DFT results

epsilon-Ti2N was studied in PBE, where its bulk modulus equals 203 GPa.
Within HSE06+D3, CuSe2Br in P21/c, monoclinic is found to have a theoretical least direct gap of 2.00 eV, a density of 5.37 g/cm³ and an energy above competing phases of -5 meV/atom.
Pb2PdBr6 in P21/c, monoclinic was studied in r2SCAN+rVV10, where its energy of formation equals -0.8 eV/atom.
PbZrF6 in Cmme, orthorhombic was studied in PBE, where its net moment equals 0.0 μB/atom.
MnAg2Hg2 in C2/m was studied in r²SCAN, where its largest atomic moment equals 4.25 μB, its magnetisation equals 0.00 T, its size of the spin polarisation at Fermi level equals 0.0 % and its lead of parallel spins over the best other order equals -26 meV per magnetic atom.
Within PBE, La2Zn2I in P63/mmc, hexagonal is found to have a net moment of 0.0 μB/atom.
ZrTaSi in P4/nmm was studied in PBE, where its density equals 9.09 g/cm³, its energy above competing phases equals -15 meV/atom, its cohesive energy equals 7.01 eV/atom and its states at Fermi level equals 0.43 per eV per atom.
Within r²SCAN, AgSrF4 in I4/mcm, tetragonal is found to have a density of 4.89 g/cm³, an energy above competing phases of -10 meV/atom and a cohesive energy of 4.16 eV/atom.
Ag6Al2Si2O9 in P1 was studied in r²SCAN, where its density equals 5.60 g/cm³ and its cohesive energy equals 4.97 eV/atom.
NbGaAl2 in I4/mmm, tetragonal was studied in the RPA on formation and cohesion (on PBEsol's orbitals), where its formation energy by the RPA equals -0.45 eV per atom.
perovskite ZnGeO3 in Pnma, orthorhombic was studied in HSE06, where its theoretical band gap equals 4.0 eV.
Within r2SCAN+rVV10, Ge3Mo4S11 in P3, trigonal is found to have a density of 4.14 g/cm³, an energy above competing phases of 61 meV/atom and a cohesive energy of 4.59 eV/atom.
Within r2SCAN+U, MnWO3F3 in P1, triclinic is found to have an energy of formation of -2.5 eV/atom.
LiO2 in R-3m, rhombohedral was studied in r2SCAN+rVV10, where its energy of formation equals -1.0 eV/atom.
MnBO3 in C2/c, monoclinic was studied in HSE06, where its energy of formation equals -2.2 eV/atom.
Cu2S in Fm-3m, cubic (treated as non-magnetic) was studied in r²SCAN, where its volume equals 14 Å³/atom. Experiment gives Cu2S (P43212) a volume of 15.02 Å³/atom (diffraction).
LiVSi2O6 in C2/c, monoclinic was studied in r2SCANh, where its net moment equals 0.0 μB/atom.
Within PBE, GdBi2O4Cl in P4/mmm, tetragonal is found to have a volume of 18 Å³/atom. In the lab, it shows a volume of 16.75 Å³/atom (diffraction).
Y2MnInO6 in Pmc21, orthorhombic was studied in r2SCAN+U, where its density equals 5.55 g/cm³ and its energy above competing phases equals 13 meV/atom.
BiCuSn3Se5 in P3m1 was studied in r²SCAN, where its theoretical band gap equals 0.0 eV.
K2S2O7 in P1, triclinic was studied in PBE, where its density equals 2.16 g/cm³ and its cohesive energy equals 4.36 eV/atom. In experiments on K2S2O7 (monoclinic, C2/c), the density is 2.512 g/cm³.
Within PBE, Mn2Pd5Ge in P4/mmm, tetragonal is found to have an energy of formation of -0.3 eV/atom.
Gd2MnAu2 in Immm was studied in r²SCAN, where its volume equals 23 Å³/atom.
BaPdO2 in Cmcm, orthorhombic was studied in r2SCANh, where its net moment equals 0.0 μB/atom.
Within r²SCAN, Mn2Ni4SnGe in R-3m, rhombohedral is found to have a largest atomic moment of 3.71 μB, a magnetisation of 1.01 T, a size of the spin polarisation at Fermi level of 24 % and a lead of parallel spins over the best other order of 15 meV per magnetic atom.
Within r2SCAN+U, Fe3CrO6 in Cc, monoclinic is found to have a volume of 11 Å³/atom.
MgHfF6 in R-3 was studied in HSE06, where its theoretical least direct gap equals 9.86 eV.
Within PBE, A15 Ti3Hg in Pm-3n is found to have a density of 8.16 g/cm³, an energy above competing phases of -56 meV/atom, a cohesive energy of 4.12 eV/atom and a states at Fermi level of 0.99 per eV per atom.
KLi(ClO4)2 in P-3, trigonal was studied in HSE06, where its theoretical least direct gap equals 8.23 eV, its density equals 2.34 g/cm³ and its energy above competing phases equals 90 meV/atom.
Within r2SCAN+rVV10, Rb4BiSbCl12 in R-3, rhombohedral is found to have a net moment of 0.0 μB/atom.
Within PBE, LiCu3O2 in Ibam, orthorhombic is found to have a volume of 11 Å³/atom.
RhIr2Te3Cl3 in Cmc21 was studied in r2SCAN+D4, where its energy of formation equals -0.5 eV/atom.